BaSr2Mn2Si4O14 (C2): calculated and measured properties

Volume. Calculations give 12.67 Å³/atom with DFT-PBEsol, 12.8 Å³/atom with r²SCAN+U, 12.78 Å³/atom with DFT-r2SCAN and 13.32 Å³/atom with MACE-MPA-0 (machine-learned potential). Measurements give 12.65 Å³/atom (diffraction) and 12.64 Å³/atom (diffraction).